First-principles data

According to optB88-vdW, Cu2ZnCl4 (I-42m) has a formation energy of -0.91 eV per atom. At the LDA level, Ni4ZnCuAl2 (Cmmm) (remark: doubtful: it includes the strain energy of another functional's geometry) shows a formation energy of -0.46 eV per atom. According to LDA, Ba₂ZnCuP₂ (P6̄m2, hexagonal) has a formation energy of -0.79 eV per atom. According to PET-MAD-S 1.6 (machine-learned potential), FrCs2K3Br6 (C2/m) has a formation energy of -2.07 eV per atom. Experiment gives FeCo2Ga (Fm-3m) a formation enthalpy of -103 kJ/mol (give or take 0.027, at 298 K, by direct synthesis calorimetry). According to PET-OMat-S (machine-learned potential), full-Heusler FeCo₂Ga has a formation energy of -0.22 eV per atom. According to GGA-PBEsol, TiWIr₆ (P4/mmm, tetragonal) has a formation energy of -0.57 eV per atom. According to PET-OMat-S (machine-learned potential), ZrIn₂Al (I4/mmm, tetragonal) has a formation energy of -0.27 eV per atom. According to GGA-PBEsol, ordered Ta₀.₅Nb₀.₅Au₅ (C2/m, monoclinic) has a formation energy of 0.03 eV per atom. According to r²SCAN, Cd₂PbSiPAs₃ (P1, triclinic) has a formation energy of -0.14 eV per atom. At the MS-PBEl level, La₂AlNiO₆ (C2/m, monoclinic) (remark: doubtful: it includes the strain energy of another functional's geometry) shows a formation energy of -2.72 eV per atom. At the SOGGA11 level, W₂GaP (P4mm, tetragonal) shows a formation energy of -0.08 eV per atom. According to r²SCAN, WHfZrO₆ (P312, trigonal) has a formation energy of -2.86 eV per atom. According to vdW-DF3-opt2, Ge4RuP4 (P1) has a formation energy of -0.23 eV per atom. At the GGA-PBEsol level, SrAs₂SeS₃ (P1, triclinic) (remark: doubtful: it relaxed to a cell whose proportions differ from the given one's by over 8%) shows a formation energy of -0.67 eV per atom. At the r²SCAN level, Ca₂Au₃Ga (Cm, monoclinic) shows a formation energy of -0.77 eV per atom. According to SCAN, NbHf₃C₄ (Pmmm, orthorhombic) (remark: doubtful: it includes the strain energy of another functional's geometry) has a formation energy of -1.00 eV per atom. At the r²SCAN level, RbLiSO₄ (F4̄3m, cubic) shows a formation energy of -2.09 eV per atom. At the RPA@r2SCAN level, TiV₂SiC₄ (P3m1, trigonal) shows a formation energy of 0.05 eV per atom. According to HSE, Rh₂CdGa₃ (Fmmm, orthorhombic) has a formation energy of -0.57 eV per atom. According to PET-MAD-S 1.6+D3(BJ) (machine-learned potential), Ga8TeSe7 (P3m1) has a formation energy of -0.65 eV per atom. According to SCAN, K4InI3Br2 (C2/m) (remark: doubtful: it includes the strain energy of another functional's geometry) has a formation energy of -1.67 eV per atom. According to r²SCAN, BaNiO₃ (P6₃mc, hexagonal) (remark: doubtful) has a formation energy of -1.92 eV per atom. At the LDA level, InGa2AlSb4 (I-4) (remark: doubtful: it includes the strain energy of another functional's geometry) shows a formation energy of -0.11 eV per atom. At the r²SCAN level, Pt₆AuSb (Fm3̄m, cubic) shows a formation energy of -0.08 eV per atom.